Calculated properties

At the DFT-PBE level, ordered NiSi0.75Ge0.25 (Pm) shows a V/N of 12.6 Å^3/atom.
According to DFT-PBEsol, ordered In0.5Ga0.5P0.5Sb0.5 (P3m1) has a V/N of 26.9 Å^3/atom.
At the PET-OMAD-S (machine-learned potential) level, magnesium acetylide (I4/mmm) shows a V/N of 12.0 Å^3/atom.
According to MACE-MPA-0+D3(BJ) (machine-learned potential), ordered Mg0.5Zn0.5O (P3m1) has a V/N of 12.0 Å^3/atom.
At the DFT-r2SCAN level, antifluorite lithium selenide shows a V/N of 17.8 Å^3/atom. Measurements on it find a volume of 18.05 Å³/atom (diffraction).
According to DFT-PBE, dhcp aluminum has a V/N of 16.5 Å^3/atom. Experiment gives Al (Fm-3m) a volume of 16.60 Å³/atom (diffraction).
According to DFT-PBEsol, O6RuSr2Zr (I4/m) has a V/N of 12.8 Å^3/atom.
According to DFT-PBE, t-lanthanum niobate has a V/N of 14.4 Å^3/atom. Experimentally, LaNbO4 (C2/c) has a volume of 13.95 Å³/atom (diffraction).
At the DFT-PBE level, roquesite (copper indium sulfide) shows a V/N of 21.9 Å^3/atom. As measured, it has a volume of 21.04 Å³/atom (diffraction).
According to SevenNet-0 (machine-learned potential), InNiSbZn (P3m1) has a V/N of 19.6 Å^3/atom.
According to DFT-PBEsol, ordered Sc0.5Al0.5N (Cm) has a V/N of 9.9 Å^3/atom.
According to PBE+D3, tetragonal barium tetrafluorostannate has a V/N of 18.4 Å^3/atom.
At the PET-OMAD-S+D3(BJ) (machine-learned potential) level, zinc blende indium antimonide shows a V/N of 33.3 Å^3/atom. When it is measured, the volume is 34.12 Å³/atom (diffraction).
At the PET-OMAD-S (machine-learned potential) level, ordered TlGaSe0.5Te0.25S1.25 (Pm) shows a V/N of 24.6 Å^3/atom.
According to SevenNet-l3i5 (machine-learned potential), orthorhombic copper germanium selenide (Imm2) has a V/N of 22.3 Å^3/atom. In experiments on Cu2GeSe3 (Cc), the volume is 21.48 Å³/atom (293 K, diffraction).
According to vdW-DF-cx, CaTe4Y2 (P2/m) has a V/N of 33.4 Å^3/atom.